Computed values

Formula	Symmetry	System	Functional	Remark	Result	expt.
Ti6RhCu	I4/mmm	-	vdW-DF3-opt2	-	density of states within about 0.4 eV of the Fermi level 1.062 states/eV per atom	-
CrRh3	Pm-3m	[111] axis strained uniaxially by +3.6%	PBEsol	-	net magnetic moment 0.30 μB per atom	-
Hf5Se4	I4/m	-	SevenNet-0 (machine-learned potential)	-	lowest optical phonon at the zone centre (negative if imaginary) 36.83 cm⁻¹	-
Fe8Pt6CoPd	P-1	at 5 GPa	r2SCAN	-	volume 13.3 Å³ per atom	-
TiNb2TaC4	P2/m	-	PET-OMat-S (machine-learned potential)	-	lowest optical phonon at the zone centre (negative if imaginary) 113.5 cm⁻¹	-
RuCo2Ni2Si10	R3m	at 12 GPa	WC	-	calculated band gap 0.00 eV	-
CdSb2	I4122	-	PBEsol	-	formation energy 0.03 eV per atom	-
InGaSSe	R3m	+0.8% isotropic strain within the (0001) plane	r²SCAN+D3(BJ)	-	energy relative to the unstrained cell 1.089 meV/atom; mean in-plane stress, positive in tension 0.850 GPa	-
RbTlCu4Cl4I2	Pm	-	PBEsol	-	calculated band gap 2.24 eV	-
BaFeMnP2	I-4m2	-	MACE-MPA-0 (machine-learned potential)	-	bulk modulus 86 GPa	-
Al5As4Sb	I-4	+2.25% uniaxial strain along [001]	DD-r²SCANH	-	calculated smallest direct gap 2.405 eV	-
Cu4FeAl5	P4/mmm	-	WC	-	density of states within about 0.2 eV of the Fermi level 0.248 states/eV per atom	-
U3Si2C2	I4/mmm	-	PBEsol	-	density of states within about 0.2 eV of the Fermi level 1.564 states/eV per atom; spin polarisation near the Fermi level 55.47 %	-
C12H4I4O2S4	P-1	-	rVV10	-	volume 16.7 Å³ per atom	volume 17.76 Å³/atom (300 K, diffraction)
LaLiCu2Ni2	P-3m1	-	HSE06	-	density of states within about 0.2 eV of the Fermi level 0.342 states/eV per atom	-
Ca2Co3Zn	R-3m	-	PBEsol+DMFT	-	largest lasting moment of a d shell in the paramagnet 0.673 μB; largest instantaneous moment of a d shell 1.471 μB; mass enhancement of the quasiparticles 2.368	-
SrSnTi2O6	R3	at 4 GPa	PBEsol	-	volume 13.2 Å³ per atom	-
Ga3AlN2As2	Pm	-	r2SCAN	-	formation energy -0.42 eV per atom	-
TlGaSTe	P3m1	-	r²SCAN+D3(BJ)	-	density of states within about 0.2 eV of the Fermi level 0.082 states/eV per atom	-
LiZnFeO3	C2	-	HSE06	-	net magnetic moment 0.00 μB per atom	-
K4PdP2	R-3m	-	PET-OMat-S (machine-learned potential)	-	volume 34.8 Å³ per atom	-
Cu5WSi4	P4/mmm	-	TM	doubtful: it includes the strain energy of another functional's geometry	formation energy 0.19 eV per atom	-
Na6O2ClBr	Cmmm	-	r2SCAN	-	calculated smallest direct gap 2.642 eV	-
ScTe4	P4/mcc	-	PBEsol	-	formation energy -0.59 eV per atom	-
ScAg2O4	I41/a	[001] axis strained uniaxially by -0.75%	v2-sregTM	doubtful: the average over energy may be far from the value at the Fermi level itself, and can even change the other way	density of states within about 0.4 eV of the Fermi level 0.509 states/eV per atom	-
NaLaTi2O6	P4/mmm	[110] axis strained uniaxially by -0.8%	AM05	-	calculated smallest direct gap 2.135 eV	-
PtNi3	I4/mmm	-	optB88-vdW	-	net magnetic moment 0.58 μB per atom	Ni0.75Pt0.25 (alloy): saturation moment per atom 0.44 μB
Ga2NSb	P3m1	at 10 GPa	r2SCAN	-	lowest optical phonon at the zone centre (negative if imaginary) 40.17 cm⁻¹	-
ZrIrGa5	P4/mmm	(001) in-plane biaxial strain of +2%, no out-of-plane cell relaxation	PBEsol	doubtful	energy relative to the unstrained cell 10.25 meV/atom	-
CH4N2S	Pmc21	-	HSE06+BSE	-	binding energy of the lowest direct exciton 1.444 eV; energy of the lowest bright exciton 3.744 eV; refractive index at 589 nm with excitons 1.973	-
ordered GaSe0.5S0.5	P21/m	-	rev-vdW-DF2	-	hole mass (harmonic mean over directions) 0.284 m_e; shear modulus (Hill average) 18.77 GPa; Young's modulus (Hill average) 46.88 GPa; Poisson's ratio (Hill average) 0.248	-
CsLiTeBr4Cl2	C2	at 2 GPa	PBEsol	doubtful: two programs disagree under PBEsol	hole mass (harmonic mean over directions) 3.443 m_e	-